DFT results

Au (Fm-3m); GGA-PBEsol; a 4.081 Å; density ρ 19.25 g/cm3; mean nearest-neighbor separation 2.885 Å [experiment: a = 4.079 Å (298 K), density = 19290 kg/m³ (293 K, pure)]
monoclinic K2FeCoSe4 (C2, no. 5), +2.4% biaxial strain in the (001) plane, other dimensions held; GGA-PBE; magnetic moment per atom 0.13 μB per atom
GaBP2 (P3m1), +1.6% biaxial strain in the (0001) plane, other dimensions held; GGA-PBEsol; average electron effective mass 0.33 m_e
TiNbGe2 (Amm2), +0.75% biaxial strain in the (100) plane; GGA-PBE; DOS at E_F 0.519 states/eV per atom; mean Fermi velocity ⟨v_F⟩ 5.066 10⁵ m/s; E_strain 1.058 meV atom⁻¹; average in-plane stress (σ_xx + σ_yy)/2 (tensile > 0) 1.477 GPa
hcp lithium (P63/mmc, no. 194), +1.2% biaxial strain in the (11-20) plane; GGA-PBEsol; average volume per atom 20.5 Å³ per atom [experiment: unstrained Li (P63/mmc): volume = 21.34 Å³/atom (78 K, diffraction)]
TaW2MoP4 (Amm2); PET-OMat-S (machine-learned potential) (remark: without LO-TO splitting); highest-frequency Γ mode without LO–TO splitting 430 cm^-1
L10 iron platinum (P4/mmm, no. 123), +0.5% biaxial strain in the (001) plane; SevenNet-0 (machine-learned potential) (remark: without LO-TO splitting); highest-frequency Γ mode without LO–TO splitting 141 cm^-1
orthorhombic HfZr2O6 (Immm, no. 71); LDA (remark: doubtful: it includes the strain energy of another functional's geometry); formation energy from the elements -4.03 eV per atom
Ni2Ge (P63/mmc), +2% uniaxial strain along [0001]; PET-OMAD-S (machine-learned potential); average volume per atom 11.5 Å³ per atom
GeSb2Te4 (GST124), 2D form; GGA-PBEsol; calculated direct gap E_g,dir 0.531 eV
tetragonal MgSnO2 (P4mm, no. 99); PBE+D3(BJ); a 3.864 Å; c-axis lattice parameter 4.584 Å; density ρ 4.246 g/cm3; mean nearest-neighbor separation 2.057 Å
hexagonal RuSi (ruthenium monosilicide) (P-6m2, no. 187); GGA-PBEsol; D(E) averaged from about 0.2 eV below to about 0.2 eV above E_F 0.574 states/eV per atom; mean Fermi velocity ⟨v_F⟩ 6.528 10⁵ m/s
ZnInGaTe4 (C2), -3% biaxial strain in the (001) plane; HSE06@PBE; calculated direct gap E_g,dir 1.428 eV
hexagonal SnGe (P63/mmc, no. 194); WC; D(E) averaged from about 0.2 eV below to about 0.2 eV above E_F 0.512 states/eV per atom; mean Fermi velocity ⟨v_F⟩ 9.823 10⁵ m/s
VNbSe4 (P21/c), spins ferromagnetic; HSEsol; highest spin moment of any atom 1.803 μB
WMoS2Se2 (P-6m2), +3% biaxial strain in the (0001) plane, other dimensions held; PBE+D3(BJ); E_strain 25.12 meV atom⁻¹; average in-plane stress (σ_xx + σ_yy)/2 (tensile > 0) 6.976 GPa
Fe5Ni (C2/m), +2.4% uniaxial strain along [010], other dimensions held; GGA-PBEsol; magnetic moment per atom 2.23 μB per atom
tetragonal InAl2 (I4/mmm, no. 139), at 4 GPa; GGA-PBEsol; calculated electronic band gap 0.00 eV
monoclinic Pt3NiSi4 (Pm, no. 6); GGA-PBE (remark: doubtful: it includes the strain energy of another functional's geometry); formation energy from the elements -0.59 eV per atom
trigonal WZrSe4 (P3m1, no. 156); r2SCAN+rVV10; average volume per atom 23.2 Å³ per atom
tetragonal Li2BiVO6 (P4/m, no. 83), on the lattice of Li2BiNbO6; GGA-PBEsol (remark: doubtful); D(E) averaged from about 0.2 eV below to about 0.2 eV above E_F 0.206 states/eV per atom
cubic barium zirconate (Pm-3m, no. 221), +3% biaxial strain in the (001) plane, other dimensions held; RPBE (remark: doubtful); direction-averaged hole mass m_h (harmonic mean) 1.387 m_e
Ga2SeS, sheet, +2% biaxial strain in its plane; HSE06@PBE; calculated direct gap E_g,dir 2.491 eV
B6P (R-3m), at 1.5 GPa; AM05 (remark: without LO-TO splitting); highest-frequency Γ mode without LO–TO splitting 1069 cm^-1